Simulation summary

We ran LDA on ordered BaI₀.₂₅Cl₁.₇₅ in #6 and found that its density is 4.535 g/cm³, its mean distance to the nearest neighbour is 3.070 Å, its lattice constant a is 7.874 Å, its lattice constant b is 4.629 Å, its lattice constant c is 9.287 Å and its β of the conventional cell is 90.27 °.
We ran r²SCAN on GaBiLa₂Br₃ in #123 and found that its density of states within about 0.4 eV of the Fermi level is 0.479 states/eV per atom.
Measurements on In0.5Al0.5P (alloy, F-43m) find a smallest direct gap of 2.69 eV (film, 5 K). When the point defect S_P (next to 1 Al and 3 In) in ordered In₀.₅Al₀.₅P in #156 (1 in 18) is calculated with PBE, the calculated widest gap near the Fermi level is 1.297 eV and the calculated gap between filled and empty levels is 0.000 eV.
We ran PBEsol on Ag substituting for Cu (site 3 of 3) in eta2-AlCu in C2/m (1 in 15) and found that its lattice constant a is 12.00 Å, its lattice constant b is 4.080 Å, its lattice constant c is 6.881 Å, its mean distance from the doped site to its 11 nearest neighbours is 2.647 Å and its change in volume per atom is 1.727 %.
When the (10-11) surface plane of Mo₂N in #166 (4.9 Å film) is calculated with PBEsol, the surface energy is 2.4 J/m2.
When the point defect V_S (q = 0) (next to 1 Hf and 2 Pt) in PtHfS₂Se₂ in #6 (24-atom cell, from the pure elements) is calculated with rev-vdW-DF2, the defect formation energy is 1.8 eV.
When Al substituting for Si (next to 3 Co, 1 Ni and 1 Si) in HfCoNiSi2 in C2/m (1 in 12) is calculated with optB86b-vdW, the density of states within about 0.4 eV of the Fermi level is 0.629 states/eV per atom.
We ran r²SCAN on the (1 0 0) surface plane of Co₂MoTiSi₂ in #31 (5.4 Å film) and found that its work function is 4.6 eV.
We ran PBEsol on a neutral O vacancy (next to 1 Nb and 2 V) in VNbO4 in Imm2 (24-atom cell) and found that its mean outward shift of the defect site's first shell of neighbours is 0.003 Å and its largest shift of a host atom is 0.120 Å.
We ran vdW-DF-cx on the (1 0 0) surface plane of PtIrSi₂ in #31 (3.5 Å film) and found that its work function is 4.8 eV.
We ran PBEsol on the (0 1 0) surface plane of ordered Sn₀.₂Ge₀.₈Te in #8 (4.2 Å film) and found that its surface energy is 0.3 J/m2.
When the (1 0 0) surface plane of AuK₃Ge₄ in #59 (6.6 Å film) is calculated with PET-OMAD-S (machine-learned potential), the surface energy is 0.3 J/m2.